Simulation summary

crystal  space group  system  theory  remark  result  measured
ordered In0.5Ga0.5P  P3m1, trigonal  -  r²SCANh  -  computed smallest direct gap 1.581 eV  In0.5Ga0.5P (alloy, F-43m): band gap 1.9 eV (298 K, direct, random alloy (disordered Ga/In))
potassium lithium tantalum oxide KLiTa2O6  R3, rhombohedral  -  SevenNet-l3i5 (machine-learned potential)  -  bulk modulus 53 GPa  -
InAlNSb  P3m1  -  AM05  -  computed band gap 0.00 eV  -
VSeTe  P-6m2, hexagonal  under biaxial strain of -3.6% in the (0001) plane, other dimensions fixed  LDA  -  magnetic moment 0.18 μB/atom  -
sphalerite-type CdTe  -  under biaxial strain of +1.5% in the (001) plane, other dimensions fixed  GGA-PBEsol  without LO-TO splitting  highest zone-center phonon 135 cm-1  unstrained CdTe (F-43m): highest zone-centre phonon 141 cm⁻¹ (Raman scattering)
fcc Au  -  -  PBE+D3  -  bulk modulus 154 GPa  bulk modulus 171 GPa (fcc, 298 K, from elastic constants)
cadmium oxide CdO  P42/mnm, tetragonal  -  LDA  -  volume 16.4 Å³/atom  CdO (Fm-3m): volume 12.95 Å³/atom (diffraction)
Li2SiO3  Cmc21, orthorhombic  -  PET-OMat-S (machine-learned potential)  -  volume 10.1 Å³/atom  volume 9.83 Å³/atom (298 K, diffraction)